Q: What does PW91 give for corundum-type titanium sesquioxide (R-3c, No. 167) (biaxial ε_∥ = +3%, (0001) plane) (remark: doubtful)?
A: The electronic density of states near the Fermi level (within about 0.2 eV) is 0.309 states/eV per atom.

Q: What does DFT-PBE give for Sc2AlGa3N6 (Cm, No. 8) (pressure: 1.5 GPa)?
A: The distance from N to its farthest first-shell neighbor is 2.218 angstrom and the relative volume change is -1.523 %.

Task: estimate the DFT-PBEsol result for MnFe2NiGe2 (P3m1, No. 156).
Answer: electronic density of states near the Fermi level (within about 0.2 eV) 0.866 states/eV per atom, spin polarization around the Fermi energy -26.87 % and maximum site-projected spin moment 2.597 Bohr magnetons

Q: What does PET-OMat-S (machine-learned potential) give for Y3Sc2Al2N7 (R3m, No. 160)?
A: The C44 is 108.8 GPa, the Poisson's ratio from the Hill-averaged bulk and shear moduli is 0.261, the longitudinal wave speed c_L in a polycrystal is 7.888 km s⁻¹, the polycrystalline shear wave velocity is 4.486 km s⁻¹ and the θ_D from elastic constants is 648.8 K.

Q: What does DFT (LDA) give for TiSiC2 (P3m1, No. 156) (biaxial ε_∥ = +1.6%, (11-20) plane)?
A: The strain energy E_s is 5.560 meV per atom and the direction-averaged in-plane stress σ_ip (positive for tension) is 5.042 GPa.

Q: What does PW91 give for lanthana (P6/mmm, No. 191) (P321 starting geometry)?
A: The theoretical E_g is 1.54 eV.
When La2O3 (hexagonal, P-3m1) is measured, the band gap is 5.8 eV.

Q: What does MACE-MPA-0 (machine-learned potential) give for Pb3Zr2TiO9 (Amm2) (-4.5% biaxial strain in the (100) plane)?
A: The strain energy E_s is 39.88 meV per atom and the direction-averaged in-plane stress σ_ip (positive for tension) is -11.01 GPa.

Q: What does DFT-PBE give for 4H-germanium (remark: without LO-TO splitting)?
A: The highest Γ-point phonon frequency is 276 1/cm.
When Ge (diamond, Fd-3m) is measured, the highest zone-centre phonon is 300.7 cm⁻¹ (single crystal, 298 K, Raman scattering).

Task: estimate the MACE-MPA-0 (machine-learned potential) result for MgHgZn2O4 (P3m1) (remark: without LO-TO splitting).
Answer: highest Γ-point phonon frequency 544 1/cm

Q: What does PET-OMat-S (machine-learned potential) give for HgPbSTe (R3m)?
A: The atomic volume is 35.8 Å^3/atom.

Task: estimate the WC result for Li2AgHF2 (P-3m1) (-3% biaxial strain in the (0001) plane) (remark: doubtful).
Answer: electronic density of states near the Fermi level (within about 0.2 eV) 0.091 states/eV per atom

Q: What does SevenNet-l3i5 (machine-learned potential) give for MgH2SO5 (C2/c) (remark: without LO-TO splitting)?
A: The highest Γ-point phonon frequency is 3158 1/cm.
As measured, it has a highest zone-centre phonon of 3388 cm⁻¹ (powder, 295 K, Raman).

Q: What does GFN1-xTB (tight binding) give for GeSi5 (P3m1, No. 156) ((0001) in-plane biaxial strain of +2.25%, no out-of-plane cell relaxation)?
A: The theoretical smallest direct gap is 1.022 eV.

Q: What does DFT-PBE give for MoReS4 (P-6m2, No. 187) (remark: doubtful: it includes the strain energy of another functional's geometry)?
A: The E_form is -0.59 eV/atom.

Q: What does DFT (LDA) give for ordered NiS0.5Se0.5 (P4mm, No. 99) (remark: doubtful: it relaxed to a cell whose proportions differ from the given one's by over 8%)?
A: The atomic volume is 15.2 Å^3/atom.

Task: estimate the GLLB-SC result for ordered Hf0.25Ti0.75O2 (P2, No. 3) (biaxial ε_∥ = +3%, (001) plane).
Answer: hole eff. mass (directional harmonic avg.) 1.861 m_0

Task: estimate the revPBE result for InBAsSb (R3m, No. 160).
Answer: E_form 0.19 eV/atom

Q: What does PET-OMAD-S+D3(BJ) (machine-learned potential) give for WSTe (Cm) (-1.6% uniaxial strain along [100])?
A: The atomic volume is 20.0 Å^3/atom.

Q: What does SevenNet-l3i5 (machine-learned potential) give for MnSb (F-43m)?
A: The total energy with respect to the P63/mmc structure is 425.8 meV per atom.

Task: estimate the PET-OMAD-S (machine-learned potential) result for ordered PbS0.5Se0.5 (P4/mmm, No. 123).
Answer: atomic volume 27.1 Å^3/atom

Task: estimate the DFT-PBE result for YScGa2N4 (Cm, No. 8) (remark: without LO-TO splitting).
Answer: highest Γ-point phonon frequency 611 1/cm

Task: estimate the GFN1-xTB (tight binding) result for ZrTi3O8 (P-4m2) (-2.4% biaxial strain in the (110) plane).
Answer: electron effective mass m* 1.17 m_0

Q: What does DFT-r2SCAN give for YSc2In3N6 (Imm2, No. 44)?
A: The atomic volume is 12.6 Å^3/atom.

Task: estimate the r²SCAN+D3(BJ) result for a sheet of BN.
Answer: theoretical E_g 5.24 eV